First-principles data

NaHfSe2 (space group R-3m) / r2SCAN / density: 6.74 g/cm³ / energy above competing phases: 40 meV/atom / states at Fermi level: 0.36 per eV per atom
Dy6Mn23 (space group Fm-3m), u: 5.2, j: 0.71, double counting: fixed, bands: pbesol, kelvin: 562 / PBEsol+DMFT at 562 K with U = 5.2 eV, J = 0.71 eV and a fixed double counting (remark: 4f levels left out) / magnetic ions' share of the states at the poorer edge of the gap by DMFT, taken as 0 if there is no gap or a wide band sets it: 0.00 %
CrNi4 (space group I4/m) / r2SCAN / energy of formation: 0.04 eV/atom
rhombohedral HgP (space group R-3m) / r2SCAN / shear modulus: 14 GPa / Young's modulus: 36 GPa
cubic perovskite LaCuO3 / r2SCAN+U / shear modulus: 111 GPa / Young's modulus: 278 GPa
cubic MgZnFe4O8 (space group F-43m) / r2SCAN+U / largest atomic moment: 4.02 μB / magnetisation: 0.00 T / lead of parallel spins over the best other order: -6 meV per magnetic atom; vs lab value: Mg0.5Zn0.5Fe2O4 (alloy, Fd-3m): saturation magnetisation 0.35 T (ceramic)
cubic K2Pb2O3(110) (space group I2_13) / r2SCAN+rVV10 / surface energy: 0.63 J/m2
DyMg (space group Pm-3m) / r2SCAN / volume: 27.2 Å³/atom; vs lab value: volume 27.13 Å³/atom (diffraction)